Simulation summary

Within a Pourbaix diagram (r²SCAN, with tabulated energies of ions and oxides), Ba5SrMg2Si4O16 (C2) (pH: 7) is found to have a driving force to decompose in water at pH 7 and 1.23 V of 0.28 eV per atom, a share of its atoms other than O and H that dissolve or leave as gas at pH 7 and 1.23 V of 100 % and a volume of the solids with oxygen that it turns into at pH 7 and 1.23 V, over its own of 0.0. Within a Pourbaix diagram (r²SCAN, with tabulated energies of ions and oxides), Ga3Pt5 (Cmmm) (pH: 7) is found to have a driving force to decompose in water at pH 7 and 1.23 V of 1.93 eV per atom, a share of its atoms other than O and H that dissolve or leave as gas at pH 7 and 1.23 V of 0.00 % and a volume of the solids with oxygen that it turns into at pH 7 and 1.23 V, over its own of 2.0. Within a Pourbaix diagram (r²SCAN+rVV10, with tabulated energies of ions and oxides), Sr3SnO (P63/mmc) (pH: 7) is found to have a driving force to decompose in water at pH 7 and 1.23 V of 4.11 eV per atom, a share of its atoms other than O and H that dissolve or leave as gas at pH 7 and 1.23 V of 75 % and a volume of the solids with oxygen that it turns into at pH 7 and 1.23 V, over its own of 0.3. Within a Pourbaix diagram (r²SCAN, with tabulated energies of ions and oxides), Ti5Ge4 (P6_3/mcm) (pH: 7) is found to have a driving force to decompose in water at pH 7 and 1.23 V of 6.83 eV per atom, a share of its atoms other than O and H that dissolve or leave as gas at pH 7 and 1.23 V of 44 % and a volume of the solids with oxygen that it turns into at pH 7 and 1.23 V, over its own of 1.1. Within a Pourbaix diagram (r²SCAN, with tabulated energies of ions and oxides), Ba2CaB2O6 (C2/m) (pH: 7) is found to have a driving force to decompose in water at pH 7 and 1.23 V of 0.31 eV per atom, a share of its atoms other than O and H that dissolve or leave as gas at pH 7 and 1.23 V of 100 % and a volume of the solids with oxygen that it turns into at pH 7 and 1.23 V, over its own of 0.0.